Calculated properties

Q: What does GFN1-xTB (tight binding) give for Al3BP3As (space group Pmm2, no. 25) (biaxial ε∥ = -1.5%, (001) plane)?
A: The volume is 18.6 Å³ per atom.

Q: What does DFT (PBEsol) give for TiTaMnRu (space group Cmm2)?
A: The volume is 14.0 Å³ per atom.

Q: What does MACE-MPA-0+D3(BJ) (machine-learned potential) give for ScZrTaO6 (space group P42nm, no. 102) (biaxial ε∥ = -2.4%, (001) plane)?
A: The volume is 12.0 Å³ per atom.

Q: What does DFT (PBEsol) give for Fe6Al3V2Si (space group Cmmm, no. 65)?
A: The volume is 11.1 Å³ per atom.

Task: estimate the r2SCAN meta-GGA result for delafossite PdCoO2.
Answer: volume 10.2 Å³ per atom

Q: What does r2SCAN+rVV10 give for BaPb3O4 (space group I4mm) (+0.75% uniaxial strain along [100])?
A: The volume is 19.8 Å³ per atom.

Q: What does MACE-MPA-0+D3(BJ) (machine-learned potential) give for K2TlBiI4Br2 (space group P1, no. 1)?
A: The volume is 43.5 Å³ per atom.

Task: estimate the r2SCAN meta-GGA result for In2Ga3N3Bi2 (space group R3m, no. 160).
Answer: volume 19.2 Å³ per atom

Task: estimate the r2SCAN+SOC result for Y3AsTe2 (space group P-3m1, no. 164).
Answer: volume 27.7 Å³ per atom

Q: What does PET-OMat-S (machine-learned potential) give for TaTiNb4Si4 (space group P4/m)?
A: The volume is 15.9 Å³ per atom.

Q: What does SevenNet-l3i5 (machine-learned potential) give for platinum(II) sulfide (PtS) (space group P42/m, no. 84) (biaxial ε∥ = +0.75%, (001) plane)?
A: The volume is 17.7 Å³ per atom.
When unstrained PtS (P42/mmc) is measured, the volume is 18.36 Å³/atom (diffraction).

Task: estimate the r2SCAN meta-GGA result for barium peroxide (BaO2) (space group Pa-3, no. 205).
Answer: volume 19.0 Å³ per atom
In experiments on BaO2 (I4/mmm), the volume is 16.33 Å³/atom (diffraction).